{"formula": "tetragonal titanium molybdenum nitride (TiMoN2)", "sg": "P4/mmm", "xc": "DFT (LDA)", "DOS near EF (about ±0.2 eV) [states/eV per atom]": 0.548, "⟨vF⟩ [10⁵ m/s]": 5.672}
{"formula": "molybdenum rhenium sulfide (MoReS4)", "case": "two-dimensional structure, biaxially strained in plane by +2%", "xc": "r²SCAN+SOC", "DOS near EF (about ±0.2 eV) [states/eV per atom]": 0.443}
{"formula": "orthorhombic Ge5SiSn2", "sg": "Ama2", "xc": "DFT-PBEsol", "E − E(I-4 ordering) [meV per atom]": 19.97}
{"formula": "monoclinic indium aluminum arsenide (In3AlAs4)", "sg": "Cc", "xc": "DFT-PBE", "ρ_calc [g/cm3]": 4.982, "nearest-neighbor distance averaged over all atoms [Å]": 2.577, "a-axis length [Å]": 14.87, "lattice parameter b [Å]": 8.588, "c lattice constant [Å]": 7.427, "cell angle beta (conventional cell) [deg]": 109.4}
{"formula": "B1 CTa", "xc": "DFT-PBE", "formation energy per atom [eV per atom]": -0.66, "measured": "formation enthalpy -34.3 kcal/mol (298 K)"}
{"formula": "AlTaO4", "sg": "Pc", "xc": "MACE-MPA-0 (machine-learned potential)", "remark": "doubtful: it relaxed to a cell whose proportions differ from the given one's by over 8%", "atomic volume [Å³ per atom]": 10.4, "measured": "AlTaO4 (C2/m): volume 11.73 Å³/atom (diffraction)"}
{"formula": "orthorhombic AsBGaSb", "sg": "Pmm2", "xc": "DFT-PBE", "remark": "without LO-TO splitting", "highest phonon wavenumber at q = 0 (without LO–TO splitting) [cm^-1]": 546}
{"formula": "InSbSeTe2", "case": "two-dimensional structure, lattice parameters set to BiSbTe2Se values", "xc": "DFT-HSE06", "calculated bandgap [eV]": 0.81}
{"formula": "FeIrNi2", "sg": "Pmm2", "case": "at 3 GPa", "xc": "DFT-PBE", "net magnetic moment μ [μB/atom]": 1.09}
{"formula": "tetragonal lead titanium niobium oxide (PbTi2NbO6)", "sg": "P4/mmm", "xc": "DFT (LDA)", "DOS near EF (about ±0.2 eV) [states/eV per atom]": 0.874, "maximum local spin moment [Bohr magnetons]": 0.000}
{"formula": "VTi2GeSi5", "sg": "I4mm", "xc": "PET-OMat-S (machine-learned potential)", "remark": "without LO-TO splitting", "highest phonon wavenumber at q = 0 (without LO–TO splitting) [cm^-1]": 320}
{"formula": "CdIn2Se4", "sg": "Aem2", "xc": "DFT-PBEsol", "electron band mass [m_0]": 0.09, "measured": "CdIn2Se4 (phase not stated): electron mass 0.15 m_e (approximate, thermoelectric power)"}
{"formula": "monoclinic cobalt gold antimonide (CoAuSb4)", "sg": "C2/m", "xc": "rev-vdW-DF2", "mean bond length between the Sb site and its 8 nearest neighbours [Å]": 3.017}
{"formula": "CaC2-type BaO2", "case": "biaxially strained by +1.6% in the (100) plane", "xc": "DFT-PBEsol", "static dielectric constant": 17.2, "measured": "unstrained BaO2 (I4/mmm): static permittivity 10.7 (298 K, at 2 MHz)"}
{"formula": "monoclinic hafnium tungsten oxide (HfW3O8)", "sg": "P2/m", "xc": "LAK", "DOS near EF (about ±0.4 eV) [states/eV per atom]": 0.342}
{"formula": "TiWO5", "sg": "I4mm", "xc": "DFT-r2SCAN", "remark": "doubtful", "orientationally averaged effective hole mass (harmonic average) [m_0]": 1.442}
{"formula": "tetragonal yttrium indium fluoride (YInF6)", "sg": "P4/mmm", "xc": "HSE06@PBE", "calculated bandgap [eV]": 6.73}
{"formula": "CuO", "sg": "Fm-3m", "xc": "DFT-PBEsol", "atomic volume [Å³ per atom]": 9.1, "measured": "CuO (C2/c): volume 10.13 Å³/atom (diffraction)"}
{"formula": "Ge3N4", "sg": "I-43d", "xc": "SevenNet-0+D3(BJ) (machine-learned potential)", "atomic volume [Å³ per atom]": 11.3}
{"formula": "monoclinic tantalum niobium nitride (Ta2NbN3)", "sg": "Cm", "case": "(001)-plane biaxial strain: -2.4%, cell clamped out of plane", "xc": "DFT-PBE", "calculated bandgap [eV]": 0.00}
{"formula": "orthorhombic AsGa2InSb2", "sg": "Imm2", "xc": "PET-OMat-S (machine-learned potential)", "remark": "without LO-TO splitting", "highest phonon wavenumber at q = 0 (without LO–TO splitting) [cm^-1]": 232}
{"formula": "trigonal BiSbTe2", "sg": "P3m1", "case": "-1.2% strain applied along the [1-100] axis", "xc": "MACE-MPA-0+D3(BJ) (machine-learned potential)", "E_strained − E_unstrained [meV per atom]": 0.521, "tension-positive uniaxial stress [GPa]": -0.417}
{"formula": "monoclinic gallium aluminum nitride (GaAlN2)", "sg": "Pm", "case": "biaxially strained by +1.2% in the (010) plane", "xc": "DFT-PBEsol", "a-axis length [Å]": 7.545, "lattice parameter b [Å]": 3.124, "c lattice constant [Å]": 7.547, "ρ_calc [g/cm3]": 4.667, "nearest-neighbor distance averaged over all atoms [Å]": 1.918, "minimum distance from Ga to its nearest neighbors [Å]": 1.942}
{"formula": "triclinic Br3Cl5Zr2", "sg": "P1", "case": "biaxially strained by +1% in the (001) plane", "xc": "DFT (LDA)", "atomic volume [Å³ per atom]": 27.3}
{"formula": "orthorhombic O2Si", "sg": "C2221", "case": "biaxially strained by -4.5% in the (100) plane", "xc": "GLLB-SC", "electron band mass [m_0]": 0.57, "measured": "O2Si (amorphous): electron mass 0.5 m_e (film, tunnelling effective mass, thermally grown thin oxide, Fowler-Nordheim tunnelling)"}
{"formula": "TiSi", "sg": "Cmmm", "case": "+1.5% biaxial strain in the (001) plane", "xc": "DFT-PBEsol", "DOS near EF (about ±0.2 eV) [states/eV per atom]": 0.562, "E_strained − E_unstrained [meV per atom]": 4.381, "average of the two in-plane principal stresses (tension taken as positive) [GPa]": 3.184}
{"formula": "Hf2ZrGeSi2N8", "sg": "C2", "case": "+2% uniaxial strain along [010], other dimensions held", "xc": "vdW-DF-cx", "remark": "doubtful: the differences between the cells may be largely numerical noise or rounding", "electron band mass [m_0]": 0.68}
{"formula": "trigonal GeSc4Te7", "sg": "P-3m1", "case": "biaxially strained by +0.8% in the (0001) plane", "xc": "HSEsol", "calculated bandgap [eV]": 1.13}
{"formula": "PtAgCu2", "sg": "P4/mmm", "xc": "revPBE", "remark": "doubtful: it includes the strain energy of another functional's geometry", "formation energy per atom [eV per atom]": -0.01}
{"formula": "orthorhombic AlAs2GaIn2P2", "sg": "Pmm2", "case": "+1.5% shear deformation between [100] and [010]", "xc": "HSE06@PBE", "calculated bandgap [eV]": 1.62}
{"formula": "orthorhombic barium strontium hafnium oxide (BaSrHf2O6)", "sg": "Amm2", "case": "biaxially strained by +1% in the (001) plane", "xc": "mBJ", "orientationally averaged effective hole mass (harmonic average) [m_0]": 1.605}
{"formula": "trigonal CHfN2Nb2", "sg": "P3m1", "case": "(11-20)-plane biaxial strain: +2%, cell clamped out of plane", "xc": "DFT-PBEsol", "calculated bandgap [eV]": 0.00}